r2SCAN gives AlSiAs in R3m an energy of formation of -0.3 eV/atom.

r2SCAN+rVV10 predicts that PtSi3P2 in P1 has a net moment of 0.0 μB/atom.

In experiments on Al2O3 (R-3c), the volume is 8.50 Å³/atom (diffraction). r2SCAN gives Al2O3 in Pbcn a volume of 8 Å³/atom.

HSE06 predicts that Hf3SiO8 in I-42m has a theoretical least direct gap of 6.56 eV, a density of 9.07 g/cm³ and an energy above competing phases of 65 meV/atom.

r2SCAN predicts that the L12 PtFe3(100) surface has a surface energy of 2.3 J/m2.

full matrix elements in PBEsol, on HSE06's bands gives SnBa2Se2S2 in Ama2 an electron mobility from full matrix elements of 35 cm²/(V s) and a hole mobility from full matrix elements of 14 cm²/(V s).

r2SCAN predicts that CuEr2S in Cmcm has an energy of formation of -1.3 eV/atom.

r2SCAN+DMFT at 600 K, paramagnetic, with an assumed rate for phonons gives La16Ni8O33 in I-4 a resistivity at 600 K by DMFT of 2541 μΩ cm.

In experiments on MnCu2SiS4 (Pmn21), the ordered moment is 4.1 μB (for Mn, give or take 0.1, at 2 K, by neutron diffraction, on a powder). r2SCAN predicts that MnCu2SiS4 in I-4 has a largest atomic moment of 4.12 μB, a magnetisation of 0.00 T and a lead of parallel spins over the best other order of -8 meV per magnetic atom.

r2SCAN predicts that BiLa3O7 in Cmcm has a bulk modulus of 135 GPa.

Boltzmann equation in r2SCAN+rVV10 gives Cu2BeSnTe4 in I-4 a share of the lattice thermal conductivity that is tunnelling between modes at 300 K by the Boltzmann equation in r2SCAN of 0.58 %, a ratio of the lattice thermal conductivity in r2SCAN with dispersion forces at 300 K in the best direction to that in the worst of 1.17, a lattice thermal conductivity in r2SCAN with dispersion forces at 300 K in the worst direction of 8.34 W/(m K), a mean width of the phonons, as a share of their frequency, in r2SCAN with dispersion forces at 300 K of 1.0 % and a mean lattice thermal conductivity at 300 K by the Boltzmann equation in r2SCAN of 9.31 W/(m K).

r2SCAN+rVV10 gives Ba3V2O3S4 in P63 a bulk modulus of 53 GPa.

r2SCAN predicts that the Ga10MgO16(11-20) surface in R3m has a surface energy of 1.4 J/m2.

r2SCAN gives AuCa3 in Pnma a density of 4.01 g/cm³, an energy above competing phases of 2 meV/atom, a cohesive energy of 2.92 eV/atom and a states at Fermi level of 0.87 per eV per atom.

r2SCAN+rVV10 gives Si3As4 in I-42m a bulk modulus of 64 GPa.

r2SCAN gives Ba2GeP2 in P21/c a density of 4.53 g/cm³, an energy above competing phases of -26 meV/atom and a cohesive energy of 4.00 eV/atom.

r2SCAN predicts that the InCd11(110) surface in I41/amd has a surface energy of 0.5 J/m2.

r2SCAN gives Sc6Se2S in P21/c an energy of formation of -1.2 eV/atom.

r2SCAN predicts that Ga2Ge2S5 in Pna21 has a net moment of 0.0 μB/atom.

PBEsol predicts that Ti2HfN3 in Immm has a density of 8.68 g/cm³, an energy above competing phases of 34 meV/atom and a states at Fermi level of 0.39 per eV per atom.

r2SCAN gives the ZnBaGeSe4(110) surface in Ama2 an ionization energy of 6.0 eV.

r2SCAN predicts that CuTb2KTe4 in Cmcm (remark: 4f levels left out) has a theoretical band gap of 0.8 eV.

r2SCAN+D4 with independent particles and HSE06's gap gives YSb3Te6 in P21/m a spread of the onset of absorption between polarisations of 0.14 eV, a limiting solar efficiency of a film 500 nm thick of 19.4 %, an electronic permittivity by independent particles of 18.01 and an absorption coefficient at 589 nm of 40.07 per μm.

r2SCAN predicts that Ba2RuO5 in I4mm has an energy of formation of -2.1 eV/atom.

r2SCAN predicts that Zr6Ge2O in P4/mnc has a width of the hyperbolic range of photon energy of 0.00 eV, a chroma C* of 5, a lightness L* of 76.4, a redness a* of 4, a yellowness b* of 3 and a least plasma energy over polarisations of 2.35 eV.

Boltzmann equation in r2SCAN, with Li's mass set to 1 gives MgSr2Li4Si2N6 in C2/m (temperature: 300, mass of: Li, mass: 1.0) a share of the lattice thermal conductivity that is tunnelling between modes at 300 K by the Boltzmann equation in r2SCAN, with one element's mass changed of 7.00 %, a share of the heat-carrying phonons' scattering that is by four-phonon collisions at 300 K by the Boltzmann equation in r2SCAN, with one element's mass changed of 9.0 %, a free path beyond which half of the heat is carried at 300 K by the Boltzmann equation in r2SCAN, with one element's mass changed of 30.8 nm, a lattice thermal conductivity along a at 300 K by the Boltzmann equation in r2SCAN, with one element's mass changed of 5.56 W/(m K), a lattice thermal conductivity along b at 300 K by the Boltzmann equation in r2SCAN, with one element's mass changed of 4.28 W/(m K) and a lattice thermal conductivity along c at 300 K by the Boltzmann equation in r2SCAN, with one element's mass changed of 5.46 W/(m K).

r2SCAN gives RhSr3N3 in P63/m (remark: the magnetic order is undecided) a net moment of 0.1 μB/atom.

HSE06 predicts that AuSbF6 in P-1 has a theoretical least direct gap of 3.11 eV.

r2SCAN gives Ga4HgAs4Se in Cm a density of 5.96 g/cm³, an energy above competing phases of 11 meV/atom and a cohesive energy of 3.00 eV/atom.

PBEsol predicts that Ga4Ni2Er3 in C2/m has a logarithmic mean energy of the phonons that couple of 11.4 meV, a London penetration depth without defects of 82 nm, a coherence length without defects of 117 nm, a spread of the superconducting gap over the Fermi surface of 26 % and a product of λ and the phonons' mean square energy of 120 meV².

As measured, Fe0.9O (alloy, Fm-3m) has a saturation magnetisation of 0.276 T (low temperature, anomalous ferromagnetic-like off-stoichiometric sputtered film, antiferromagnetic in bulk, SQUID magnetometry). HSE06 gives Fe9O10 in P-1 a largest atomic moment of 3.94 μB, a magnetisation of 0.00 T and a lead of parallel spins over the best other order of -33 meV per magnetic atom.

r2SCAN+rVV10 gives CoTmC in P42/mmc (remark: 4f moments left out) a largest atomic moment of 1.29 μB, a magnetisation of 0.00 T, a size of the spin polarisation at Fermi level of 0.00 % and a lead of parallel spins over the best other order of -56 meV per magnetic atom.